formula; symmetry; system; theory; remark; highest phonon wavenumber at q = 0 (without LO–TO splitting) [1/cm]; observed
Mg4ZrAg; P4/mmm, no. 123; -; r²SCAN; without LO-TO splitting; 262; -
Ru2PtAl3; Cmmm, no. 65; at 1.5 GPa; PBEsol; without LO-TO splitting; 357; -
CdSn2Te2Se; C2, no. 5; -; PET-OMat-S (machine-learned potential); without LO-TO splitting; 125; -
SrPdSb; P6_3/mmc, no. 194; -; PET-OMAD-S (machine-learned potential); without LO-TO splitting; 204; -
Na2CdSTe; P3m1, no. 156; +3.38% shear strain between [1-100] and [0001]; HSE06; without LO-TO splitting; 249; -
MgHg2Se2Te; Imm2; -; vdW-DF-cx; without LO-TO splitting; 291; -
Mg2Y; I4/mmm; -; MACE-MPA-0 (machine-learned potential); without LO-TO splitting; 207; -
CoAuIn; Imma, no. 74; -; HSE06; without LO-TO splitting; 260; -
tin(IV) sulfide (SnS2); R-3m, no. 166; -1.6% biaxial strain in the (0001) plane; HSE06+D3(BJ); without LO-TO splitting; 389; unstrained SnS2 (P-3m1): highest zone-centre phonon = 339 cm⁻¹ (single crystal, room-temperature far-infrared reflectivity)
MnSnF6; P-1, no. 2; on the lattice of CuSnF6; HSE06; without LO-TO splitting; 622; -
ordered Hg0.6Zn0.4Te; I-4m2, no. 119; +2.4% uniaxial strain along [001]; r²SCAN; without LO-TO splitting; 180; -
SnZnSe2; R3m, no. 160; at 4 GPa; PET-OMat-S+D3(BJ) (machine-learned potential); without LO-TO splitting; 250; -